Simulation summary

r2SCAN gives Ca₃MgV₂O₉ (C2/c, monoclinic) a density of 3.90 g/cm³, an energy above competing phases of 57 meV/atom and a cohesive energy of 5.86 eV/atom.
r2SCAN predicts that RaNiSi (Pnma, orthorhombic) has a volume of 26.2 Å³ per atom.
r2SCAN predicts that Si: the Si(001) surface with 2 Cl and 1 Si added, structure b8b3fd has an energy from the start of -0.40 eV.
r2SCAN gives the (010) surface of PdTlPb (Fmmm) a work function of 3.99 eV.
the study of doping limits (r2SCAN+rVV10, against HSE06's band edges) predicts that Cd₂PI (I-42d, tetragonal) has a n-type doping limit below the conduction-band bottom of 0.22 eV and a p-type doping limit above the valence-band top of 0.66 eV.
r2SCAN predicts that Ta₃WB₄ (Amm2, orthorhombic) has a formation energy of -0.76 eV per atom.
HSE06 predicts that CsLuS₂ (R-3m, rhombohedral) has a theoretical band gap of 2.98 eV.
r2SCAN+rVV10 gives KBaI₃ (R-3, rhombohedral) a theoretical band gap of 4.60 eV.
HSE06 gives BaCu₂S₂ (C2/m, monoclinic) a theoretical least direct gap of 1.88 eV. As measured, BaCu2S2 (α, Pnma) has a band gap of 2.3 eV.
r2SCAN predicts that 800 °C-grown GaAs + 35% AlAs alloy (anion share 0, Ge dopant at 10^17 atoms/cm³) has a log10 of the holes per cm³ of 16.85, a log10 of the solubility per cm³ of 19.91 and a supersaturation of -0.978 eV.
r2SCAN predicts that Zr2GaAl2Sn (Pmma) has a volume of 19.5 Å³ per atom.
r2SCAN+rVV10 predicts that a (0001)-oriented Li₂Ce₄N₄S₃ surface (R3m, rhombohedral) has an ionization potential of 3.92 eV.
r2SCAN gives LaWN₃ (Ima2, orthorhombic) a volume of 13.0 Å³ per atom.
r2SCAN, of the electrons alone, at long wavelengths gives Cu₃VSe₄ (P-43m, cubic) a refractive index of 2.832 and a birefringence of 0.000.
r2SCAN gives Ca₂Gd₃Pt₂Sb (I-42m, tetragonal) a largest atomic moment of 7.25 μB, a magnetisation of 1.26 T, a size of the spin polarisation at Fermi level of 12 % and a lead of parallel spins over the best other order of 6 meV per magnetic atom.
r2SCAN predicts that YOF (Fddd, orthorhombic) has a formation energy of -4.18 eV per atom. In the lab, YOF (R-3m) shows a formation enthalpy of -1235 kJ/mol (powder, 298 K, oxide melt drop solution calorimetry).